Computed values

## La4Pb3 [R-3]
optB88-vdW results
computed bandgap energy: 0.00 eV

## Ti3Pd5 [P4/mmm], -1.2% uniaxial strain along [100]
optB88-vdW results
computed bandgap energy: 0.00 eV

## AuBiS2 [R-3m], lattice fixed to that of AgBiS2
DFT (PBEsol) results
computed bandgap energy: 0.00 eV

## C8H8O2Te2 [P-1]
r2SCAN+D3(BJ) results
computed bandgap energy: 0.29 eV

## LiLu2NbO6 [P21/c]
EV93 results
computed bandgap energy: 3.81 eV

## Pt5Ag3 [Amm2], +0.5% biaxial strain in the (001) plane
DFT (PBEsol) results
computed bandgap energy: 0.00 eV

## Se2S [P21], ε_biax = -2.4% in the (001) plane
DD-PBE0 results
computed bandgap energy: 2.42 eV

## Hf2SnS5Te [P3m1], +4.5% biaxial strain in the (0001) plane
rev-vdW-DF2 results
computed bandgap energy: 0.00 eV

## AuCd2 [Immm]
LDA (VWN) results
computed bandgap energy: 0.00 eV

## BaCa2Zn2MgCd [R3m]
DFT (PBEsol) results
computed bandgap energy: 0.00 eV

## tetragonal BaMoO4, -3% strain applied along the [100] axis
EV93 results
computed bandgap energy: 4.31 eV
measured: unstrained BaMoO4 (I41/a): band gap 4.43 eV (Urbach fit of absorption edge)

## CsCl-type PuSb
DFT-LDA results
computed bandgap energy: 0.00 eV

## La3Au2 [P4/mbm]
HSE06 hybrid DFT results
computed bandgap energy: 0.00 eV

## MoPt4S6Se4 [P3m1]
HSE06 hybrid DFT results
computed bandgap energy: 0.00 eV

## BaPtN [P42/mmc]
r2SCAN-L results
computed bandgap energy: 0.00 eV

## SrMnRhAs2 [F222]
DFT (PBEsol) results
computed bandgap energy: 0.00 eV

## Mo3Co2NiSi3 [P3m1], +1% strain applied along the [1-100] axis
HSE06 hybrid DFT results
computed bandgap energy: 0.00 eV

## bcc K
DFT-LDA results
computed bandgap energy: 0.00 eV
measured: band gap 0 eV (a metal, no gap)

## HgTlN3O6 [R3]
DFT (PBEsol) results
computed bandgap energy: 1.20 eV

## MnNb2S4Se2 [P3m1], spins ferromagnetic
HSE06 hybrid DFT results
computed bandgap energy: 0.00 eV

## K6Fe2O5 [Cm], +1.6% strain applied along the [001] axis
PBEsol0 results
computed bandgap energy: 3.32 eV

## Sc5Cu4Al [P4/mmm], +1.5% uniaxial strain along [100]
HSE06 hybrid DFT results
computed bandgap energy: 0.00 eV

## Ti4CN [I-4m2]
DFT (PBEsol) results
computed bandgap energy: 0.00 eV

## alpha-CW2 [P-3m1]
DFT (PBEsol) results
computed bandgap energy: 0.00 eV
measured: CW2 (hexagonal): band gap 0 eV (a metal, no gap)